Calculated properties

r²SCAN+U+rVV10 gives CsCrGe₂Br₈ [P3̄, No. 147] a mean atomic spin moment of chromium including its induced spin density of 3 μ_B.

r²SCAN+rVV10 predicts that C6H5N3O3 [P21/c] has a V/N of 10.1 Å³ per atom. Measurements on it find a volume of 11.00 Å³/atom (298 K, diffraction).

r²SCAN predicts that Ba₂PtSn [P2₁/m, No. 11] (remark: elastically unstable) has a stiffness coefficient c46 of 6.8 GPa.

r²SCAN+U+rVV10 predicts that ScVCl₆ [C2/c, No. 15] has a conduction-band mass along the layers of 5.4 m0, an electron DOS effective mass of 6.3 m0, an effective density of states in the conduction band at room temperature of 4e+20 per cm³, an energy difference from the first conduction band to the next with the same spin of 1.13 eV, a hole effective mass of 15 m0 and an intralayer hole effective mass of 10 m0.

r²SCAN predicts that CaCuF₆ [C2/m, No. 12] has a minimum Cu–F interatomic distance of 1.74 Å and a minimum Ca–F interatomic distance of 2.38 Å.

r²SCAN+SOC predicts that Na₂MoO₄ [Fddd, No. 70] has a SOC-induced valence-band spin splitting of 0.00 meV, a coefficient α of the SOC-induced valence-band spin splitting of 0.00 eV Å, a spin splitting ΔCB of 0.00 meV and a coefficient α of the linear-in-k spin splitting in the conduction band of 0.00 eV Å.

r²SCAN gives Cu3Nb2O8 [P-1] a stiffness coefficient c11 of 162 GPa, a stiffness coefficient c12 of 74.4 GPa, a stiffness coefficient c13 of 73.6 GPa, a stiffness coefficient c22 of 89.4 GPa, a stiffness coefficient c23 of 54.0 GPa and a stiffness coefficient c33 of 142 GPa.

r²SCAN gives ZnGeF₆ [Fm3̄m, No. 225] an elastic shear modulus of 39.3 GPa, a Young's modulus of elasticity of 104 GPa, a Poisson's ratio ν of 0.33, a density ρ of 3.80 g/cm3, a K of 99.8 GPa and a universal anisotropy factor AU of 2.2.